Compound  Space group  System  Theory  Remark  Result  measured
Co2MnSn  No. 225  (210) surface plane  r2SCAN  -  γ_surf 1.87 J m-2  -
AlSiTe3  No. 162  -  r2SCAN+rVV10  -  modulus of rigidity (G) 18 GPa; E 45 GPa  -
HfCuGeAs  P4/nmm  -  r2SCAN  -  modulus of rigidity (G) 75 GPa; E 189 GPa  -
Zn2Mo3O8  P63mc  -  r2SCAN+U  -  density 6.35 g/cm³; energy relative to competing phases 94 meV atom⁻¹  -
Ca5Ga6O14  Cmc21  -  r2SCAN  -  density 4.13 g/cm³; energy relative to competing phases 2 meV atom⁻¹; cohesion energy 5.28 eV/atom  -
ordered Mg0.25Zn0.75S  No. 215  -  the RPA on formation and cohesion (on r2SCAN's orbitals)  -  random-phase-approximation (RPA) formation energy -1.183 eV/atom; cohesive energy in the random-phase approximation 3.14 eV/atom  -
Ag6CrF12  R-3  (11-20) surface  r2SCAN  -  electron work function 6.35 eV  -
pyrochlore lanthanum hafnium oxide  No. 227  -  r2SCAN  -  density 7.93 g/cm³; energy relative to competing phases -70 meV atom⁻¹; cohesion energy 7.53 eV/atom  density 7.84 g/cm³ (pyrochlore)
CuGaSeS  No. 9  (110) surface plane  r2SCAN  -  γ_surf 0.50 J m-2  -
K2Ta3Cl9  No. 12  -  G₀W₀@HSE06  -  lowest direct HSE06+G0W0 bandgap 3.06 eV; G0W0 offset of the lowest direct gap above the band gap (HSE06 starting point) 0.02 eV  -
Nb4GaC2  No. 63  (023) surface plane  r2SCAN  -  electron work function 3.73 eV  -
Ag2ZnGeTe4  No. 82  -  r2SCAN  -  density 5.87 g/cm³; energy relative to competing phases -11 meV atom⁻¹; cohesion energy 2.74 eV/atom  -
TiCu2P  I41/amd  (110) surface  r2SCAN  -  γ_surf 1.49 J m-2  -
Hf4CN3  No. 166  -  r2SCAN  -  formation energy per atom -1.72 eV/atom  -
Pb2PtO4  Pbam  (100) surface  r2SCAN+rVV10  -  γ_surf 0.57 J m-2  -
ordered Hg0.5Cd0.5O  No. 12  -  r2SCAN+rVV10  -  incompressibility 69 GPa  -
GaOF  No. 62  -  r2SCAN  -  formation energy per atom -2.43 eV/atom  -
CeMnNi4  No. 216  -  r2SCAN  -  net spin moment 0.84 μB per atom  saturation moment per atom 0.8233 μB (cubic MgCu4Sn-type, 2 K, magnetization)
zinc blende manganese(II) telluride  -  (100) surface plane  r2SCAN+rVV10  -  γ_surf 0.51 J m-2  -
double perovskite Ca2NiWO6  -  -  r2SCAN+U  -  modulus of rigidity (G) 79 GPa; E 204 GPa  -
Gd3InO6  No. 206  -  HSE06  -  computed smallest direct gap 3.71 eV; computed SOC-corrected band gap 3.61 eV  -
Ba2CeTa2N6  No. 139  -  r2SCAN  -  atomic volume 15.9 A^3/atom  -
SrAlSi5O2N7  P1  (110) surface  r2SCAN  may be polar  γ_surf 2.09 J m-2  -
BaAg2O2  No. 141  -  r2SCAN  -  atomic volume 18.5 A^3/atom  -